Calculated properties

Crystal  Symmetry  Case  experiment  Method  Remark  Result
BaSc<sub>2</sub>HfO<sub>6</sub>  R32, No. 155  -  -  GGA-PBE  doubtful  hole mass (harmonic mean over directions) 0.991 m_e
buetschliite (K<sub>2</sub>CaC<sub>2</sub>O<sub>6</sub>)  -  -1% (0001) biaxial strain  unstrained K2CaC2O6 (R-3m): highest zone-centre phonon 1401 cm⁻¹ (Raman spectroscopy)  GGA-PBE  without LO-TO splitting  highest zone-center phonon frequency 1392 cm⁻¹
CsMnTiF7  Cmcm  -  -  r²SCAN  -  largest spin moment on one atom 4.620 μB
niobium  Fm-3m, No. 225  -  Nb (Im-3m): volume 18.56 Å³/atom (diffraction)  ADP (force field)  -  volume 17.3 Å³ per atom